Calculated properties

We ran GGA-PBEsol on ordered Cs2Cd0.5Zn0.5Ge in C2/m, No. 12 (+1.5% biaxial strain in the (001) plane) and found that its volume per atom is 38.7 Å³ per atom.
When Ti2NbMoS8 in Pmm2 (+2% uniaxial strain along [100]) is calculated with r²SCAN+rVV10, the volume per atom is 19.3 Å³ per atom.
We ran HSE on HoLa2O4Cl in P4/mmm, No. 123 and found that its volume per atom is 18.4 Å³ per atom.
We ran GGA-PBEsol on Ni5Sn in R32, No. 155 (spins alternating (10-10) planes) and found that its volume per atom is 11.8 Å³ per atom.
When ordered LaCd0.5Zn0.5BiO in P-4m2, No. 115 is calculated with MACE-MPA-0 (machine-learned potential), the volume per atom is 23.4 Å³ per atom.
We ran PET-OMat-S (machine-learned potential) on ScAgTiSe4 in Imma, No. 74 and found that its volume per atom is 24.2 Å³ per atom.
When TaCoNiTi in F-43m, No. 216 is calculated with BLYP, the volume per atom is 14.4 Å³ per atom.
When ZnTaVO6 in Cm, No. 8 is calculated with MACE-MPA-0 (machine-learned potential), the volume per atom is 12.2 Å³ per atom.
We ran r²SCAN on Pt10NiPd in Cm (remark: doubtful) and found that its volume per atom is 15.2 Å³ per atom.
We ran HSE on Heusler MnCo2Sb in Fm-3m and found that its volume per atom is 13.4 Å³ per atom.
We ran MACE-MPA-0 (machine-learned potential) on CuAu5 in P2/m, No. 10 and found that its volume per atom is 17.2 Å³ per atom.
When LiMoPO in Pmma, No. 51 is calculated with PET-OMat-S (machine-learned potential), the volume per atom is 15.0 Å³ per atom.
When PbSnO2 in Pmmn, No. 59 is calculated with r²SCAN+rVV10, the volume per atom is 20.8 Å³ per atom.
We ran GGA-PBEsol on Fe7SnAl4 in P-3m1, No. 164 and found that its volume per atom is 12.4 Å³ per atom.
We ran EAM (force field) on MgFePd6 in P4/mmm, No. 123 and found that its volume per atom is 15.0 Å³ per atom.
We ran vdW-DF2 on fluorite-type PbO2 and found that its volume per atom is 14.2 Å³ per atom. In experiments on PbO2 (P42/mnm), the volume is 13.88 Å³/atom (diffraction).
When NbNi3 in P63/mmc is calculated with r²SCAN, the volume per atom is 12.0 Å³ per atom. In the lab, NbNi3 (Pmmn) shows a volume of 12.32 Å³/atom (diffraction).
We ran CHGNet 0.3.0 (machine-learned potential) on Mg3S2Te in P-3m1, No. 164 (-1% uniaxial strain along [11-20]) and found that its volume per atom is 20.6 Å³ per atom.
When CuZnO2 in P3m1 is calculated with DFT-LDA, the volume per atom is 11.0 Å³ per atom.
When Bi12HfO20 in I23, No. 197 is calculated with GGA-PBEsol, the volume per atom is 16.0 Å³ per atom.
When ScZr3Cu4 in P4/mmm, No. 123 is calculated with GGA-PBEsol, the volume per atom is 16.7 Å³ per atom.
We ran Stillinger-Weber (force field) on ordered CdS0.25Te0.75 in P3m1, No. 156 and found that its volume per atom is 31.5 Å³ per atom.
We ran r²SCAN+rVV10 on PbS3 in P2_1/m, No. 11 (at 1.5 GPa) and found that its volume per atom is 23.8 Å³ per atom.
When MnCo4Te6 in R-3, No. 148 is calculated with GGA-PBEsol (remark: not the ground state), the volume per atom is 18.6 Å³ per atom.
We ran DFT-LDA on GaN in Fmm2 (remark: doubtful: it relaxed to a cell whose proportions differ from the given one's by over 8%) and found that its volume per atom is 12.9 Å³ per atom. Experiment gives GaN (P63mc) a volume of 11.52 Å³/atom (diffraction).
We ran GGA-PBEsol on Fe5Co2Ge in I4/mmm and found that its volume per atom is 11.3 Å³ per atom.
We ran PET-OMat-S (machine-learned potential) on Ti3Pt in Cmcm and found that its volume per atom is 17.0 Å³ per atom. Experimentally, Ti3Pt (Pm-3n) has a volume of 15.91 Å³/atom (diffraction).
When RbMgLiTe2 in I-4m2, No. 119 is calculated with AM05, the volume per atom is 32.2 Å³ per atom.
When Rb4NaH5 in R-3m is calculated with r²SCAN, the volume per atom is 24.1 Å³ per atom.
When Ir8Ni in I4/mmm, No. 139 (-1.5% uniaxial strain along [100]) is calculated with PET-OMat-S (machine-learned potential), the volume per atom is 14.1 Å³ per atom.
We ran DFT-LDA on TaMo2 in Fd-3m, No. 227 and found that its volume per atom is 16.3 Å³ per atom.
When Sc3SbIn2F14 in Imm2, No. 44 is calculated with PET-MAD-S 1.6 (machine-learned potential), the volume per atom is 15.1 Å³ per atom.